Computed values

[DFT (PBE)] ScSi₂V in Pmn2₁, orthorhombic, +2% biaxial strain in the (001) plane: longest Si bond length in the first coordination shell = 3.010 Å, εzz (z normal to the (001) plane) = -1.133 %
[DFT (PBE)] BInSb₂ in P3m1, trigonal, at 1.5 GPa: volume per atom = 26 A^3/atom
[DFT (PBE)] As₂Cl₂Na₃V in Fmm2, orthorhombic, at 1 GPa: volume per atom = 24 A^3/atom
[CHGNet 0.3.0 (machine-learned potential)] cubic Rb₂Te: volume per atom = 53 A^3/atom
[PBE+D3(BJ)] SSeZr in P3m1, trigonal, on the lattice of SnSSe: avg. NN distance rNN = 2.610 Å, Zr-site bond length averaged over the 6 nearest neighbours = 2.634 Å
[PBE+D4] Mg2AgCd in Fm-3m, +2% uniaxial strain along [111]: density of states within about 0.2 eV of the Fermi energy = 0.277 states/eV per atom, Fermi velocity averaged over the Fermi surface = 12.56 10⁵ m/s
[GFN1-xTB (tight binding)] GeSi₃ in P2/m, monoclinic: minimum optical phonon frequency ω_min at the Γ point (imaginary modes negative) = 67.76 cm^-1
[DFT (PBEsol)] wurtzite GaN in P63mc (remark: without LO-TO splitting): highest phonon wavenumber at q = 0 (without LO–TO splitting) = 678 cm^-1; vs lab value: highest zone-centre phonon 692 cm⁻¹ (300 K, inelastic x-ray scattering)
[DFT-LDA] Cl₄HgZn, 2D slab, on the lattice of HgZnBr4: E_vac − E_CBM = 5.2 eV
[HSE06@PBE] CN₄Si₂ in Aea2, orthorhombic, -2.4% biaxial strain in the (001) plane: calculated band gap = 5.8 eV
[DFT-LDA] BiGeSbTe₄ in R3m, rhombohedral, +1.2% uniaxial strain along [1-100]: calculated band gap = 0.2 eV; vs lab value: unstrained BiGeSbTe4 (trigonal, R-3m): band gap 0.2 eV
[DFT (PBEsol)] Ba₂Ge₃ in Imm2, orthorhombic: volume per atom = 31 A^3/atom